First-principles data

We ran PET-OMat-S (machine-learned potential) on ordered CdS0.6Se0.4 (No. 119) and found that its volume is 27.6 Å³ per atom. When unstrained Mg2V2O7 (P-1) is measured, the volume is 12.13 Å³/atom (diffraction). We ran DFT (PBEsol) on β-magnesium pyrovanadate (uniaxial strain ε = +1.6% along [100]) and found that its volume is 12.1 Å³ per atom. In the lab, unstrained Rb2TeO3 (C2/m) shows a volume of 22.73 Å³/atom (diffraction). When rubidium tellurite (No. 150) ((0001) biaxial strain, ε = +1.5%) is calculated with r2SCAN+SOC, the volume is 23.5 Å³ per atom. When CaZnGa3 (I-4m2) is calculated with BEEF-vdW, the volume is 20.3 Å³ per atom. We ran BEEF-vdW on LaPd5P (P4/mmm) and found that its volume is 17.9 Å³ per atom. When CsNaCdS2 (I-4m2) is calculated with DFT (PBEsol), the volume is 27.0 Å³ per atom. We ran EAM (force field) on FePt2Ni (No. 65) and found that its volume is 12.7 Å³ per atom. When LaCo2PtAl2 (No. 66) is calculated with r2SCAN meta-GGA, the volume is 16.2 Å³ per atom. We ran PET-OMat-S+D3(BJ) (machine-learned potential) on BeInAlTeSe3 (No. 1) (at 3 GPa) and found that its volume is 23.7 Å³ per atom. When RuRh2Pt (No. 119) is calculated with WC, the volume is 13.9 Å³ per atom. We ran MACE-MPA-0 (machine-learned potential) on ZrRuCo2C (No. 123) and found that its volume is 12.1 Å³ per atom. We ran r2SCAN+SOC on Mg2RhIn3 (No. 166) and found that its volume is 21.0 Å³ per atom. We ran PET-MAD-S 1.6+D3(BJ) (machine-learned potential) on CaAlAsO (P63mc) and found that its volume is 18.2 Å³ per atom. When ordered Zr0.5Ti0.5As (No. 187) is calculated with DFT (PBEsol), the volume is 18.3 Å³ per atom. We ran r2SCAN meta-GGA on Y3Fe2Cd (No. 123) (remark: doubtful: it relaxed to a cell whose proportions differ from the given one's by over 8%) and found that its volume is 22.9 Å³ per atom. In the lab, LiO (P63/mmc) shows a volume of 8.47 Å³/atom (diffraction). We ran r2SCAN meta-GGA on dilithium peroxide (No. 189) and found that its volume is 8.0 Å³ per atom.